Within DFT-r2SCAN, LaMn7O12 (Im-3) is found to have a local magnetic moment on O of 0.03 Bohr magnetons.
Within r2SCAN+rVV10, YScC (P21/m) is found to have a local magnetic moment on Sc of 0.04 Bohr magnetons.
BaSrZnGa (R3m) was studied in r2SCAN+rVV10, where its local magnetic moment on Ba equals 0.09 Bohr magnetons, its local magnetic moment on Sr equals 0.04 Bohr magnetons and its local magnetic moment on Ga equals 0.04 Bohr magnetons.
Within r2SCAN+rVV10, chromium antimony trisulfide (P21/m) is found to have a local magnetic moment on Cr of 2.83 Bohr magnetons. When CrSbS3 (Pnma) is measured, the ordered moment is 2.37 μB (for Cr, neutron powder diffraction).
Within r2SCAN+rVV10, MnVTe4 (P2/m) is found to have a local magnetic moment on Mn of 3.55 Bohr magnetons and a local magnetic moment on V of 1.78 Bohr magnetons.
Within DFT-r2SCAN, Sr6FeIr2O12 (C2/m) is found to have a local magnetic moment on Fe of 3.80 Bohr magnetons and a local magnetic moment on Ir of 0.73 Bohr magnetons.
Cr2ZrTaO8 (Cmmm) was studied in DFT-r2SCAN, where its local magnetic moment on Cr equals 2.15 Bohr magnetons.
VO(OH)2 (C2/c) was studied in r2SCAN+U+rVV10, where its local magnetic moment on V equals 0.74 Bohr magnetons.
MnIBr4 (C2/c) was studied in r2SCAN+U+rVV10, where its local magnetic moment on Mn equals 4.32 Bohr magnetons and its local magnetic moment on I equals -0.19 Bohr magnetons.
LaCo5 (Imma) was studied in DFT-r2SCAN, where its local magnetic moment on La equals -0.25 Bohr magnetons.
Within DFT-r2SCAN, tetragonal V2O(PO4) is found to have a local magnetic moment on V of 1.91 Bohr magnetons. In the lab, V2O(PO4) (C2/c) shows an ordered moment of 1.4 μB (single crystal, for V, 4 K, single-crystal neutron diffraction).
Within r2SCAN+rVV10, CuPS3 (R-3) is found to have a local magnetic moment on Cu of 0.39 Bohr magnetons and a local magnetic moment on S of 0.11 Bohr magnetons.
Within DFT-r2SCAN, MnTaV2O8 (Cmmm) is found to have a local magnetic moment on Mn of 3.30 Bohr magnetons and a local magnetic moment on V of 0.90 Bohr magnetons.
Within r2SCAN+rVV10, GdInI6 (C2) is found to have a local magnetic moment on Gd of 7.01 Bohr magnetons.
BaCdCoF6 (P-31c) was studied in r2SCAN+U, where its local magnetic moment on Co equals 2.65 Bohr magnetons.
Within DFT-r2SCAN, Sr2MnO3Cl (P4/nmm) is found to have a local magnetic moment on Mn of 3.26 Bohr magnetons.
Within r2SCAN+rVV10, Sr6AgN (C2/m) is found to have a local magnetic moment on N of 0.04 Bohr magnetons.
Within r2SCAN+U+rVV10, NaV3Br8 (R-3m) is found to have a local magnetic moment on V of 2.39 Bohr magnetons.
Within r2SCAN+rVV10, Ba2RhIr (R3m) is found to have a local magnetic moment on Rh of 0.54 Bohr magnetons and a local magnetic moment on Ir of 0.49 Bohr magnetons.
Within r2SCAN+rVV10, MnCrSe4 (C2/m) is found to have a local magnetic moment on Mn of 3.26 Bohr magnetons and a local magnetic moment on Cr of 2.73 Bohr magnetons.
Within r2SCAN+rVV10, CrTiS4 (C2/m) is found to have a local magnetic moment on Cr of 2.40 Bohr magnetons and a local magnetic moment on Ti of 0.07 Bohr magnetons.
BaIr (R-3m) was studied in r2SCAN+rVV10, where its local magnetic moment on Ba equals 0.04 Bohr magnetons and its local magnetic moment on Ir equals 0.51 Bohr magnetons.
FePdTeO6 (P42nm) was studied in r2SCAN+U, where its local magnetic moment on Fe equals 3.95 Bohr magnetons and its local magnetic moment on Pd equals -0.51 Bohr magnetons.
A-site-ordered BaLaMn2O6 was studied in DFT-r2SCAN, where its local magnetic moment on Mn equals 3.00 Bohr magnetons.
BaSrGa (I4mm) was studied in r2SCAN+rVV10, where its local magnetic moment on Ba equals 0.04 Bohr magnetons and its local magnetic moment on Ga equals -0.05 Bohr magnetons.
BaCoSi (P4/nmm) was studied in r2SCAN+rVV10, where its local magnetic moment on Ba equals 0.05 Bohr magnetons.
Within DFT-r2SCAN, L12 Fe3Ge is found to have a local magnetic moment on Fe of 2.73 Bohr magnetons and a local magnetic moment on Ge of -0.14 Bohr magnetons. Experimentally, it has an ordered moment of 2.2 μB (for Fe, magnetization and Mossbauer spectroscopy).
uranium arsenide (Pm-3m) was studied in DFT-r2SCAN, where its local magnetic moment on U equals 2.59 Bohr magnetons and its local magnetic moment on As equals -0.21 Bohr magnetons. When UAs (phase not stated) is measured, the ordered moment is 2.2 μB (for U, 4.2 K, +--+ antiferromagnetic structure, neutron diffraction).
Within DFT-r2SCAN, ZnFe5O8 (F-43m) is found to have a local magnetic moment on Zn of 0.04 Bohr magnetons.
CoTa2Se6 (P-1) was studied in r2SCAN+rVV10, where its local magnetic moment on Co equals 1.18 Bohr magnetons and its local magnetic moment on Ta equals -0.09 Bohr magnetons.
Within DFT-r2SCAN, tetracobalt nitride (Pm-3m) is found to have a local magnetic moment on N of 0.11 Bohr magnetons.
Within DFT-r2SCAN, Ni2FePdO6 (R3) is found to have a local magnetic moment on Fe of -3.31 Bohr magnetons and a local magnetic moment on Pd of 0.05 Bohr magnetons.